TiS3 (P21/m): calculated and measured properties

Lattice thermal conductivity at 300 K
- calculated, r²SCAN+rVV10: 8.5 W/(m K)
- calculated, Boltzmann equation in r²SCAN+rVV10: 8.43 W/(m K)
- calculated, Boltzmann equation in the hybrid HSE06+D3, by the Boltzmann equation in HSE06: 10.99 W/(m K)
- calculated, Boltzmann equation in r²SCAN+D4: 8.57 W/(m K)
- lab: 3.7 W/(m K) (thermal conductivity, polycrystal, 95% dense, 325 K, laser flash diffusivity)
- lab: 3.5 W/(m K) (thermal conductivity, polycrystal, 95% dense, laser flash diffusivity from 323 K)

Volume
- calculated, rVV10: 19.08 Å³/atom
- calculated, r²SCAN+rVV10: 18.58 Å³/atom
- calculated, r2SCAN: 19.28 Å³/atom
- calculated, HSE06+D3(BJ): 17.35 Å³/atom
- calculated, LDA: 17.2 Å³/atom
- calculated, LAK: 19.79 Å³/atom
- calculated, r²SCAN+D3(BJ): 18.38 Å³/atom
- calculated, r²SCAN-L: 19.2 Å³/atom
- calculated, PBEsol: 18.12 Å³/atom
- calculated, r²SCAN+D3: 18.41 Å³/atom
- calculated, PBE0: 20.05 Å³/atom
- calculated, PBE+D3: 17.81 Å³/atom
- calculated, PBE+D3(BJ): 17.77 Å³/atom
- calculated, PBE: 20.81 Å³/atom
- lab: 18.12 Å³/atom (293 K, diffraction)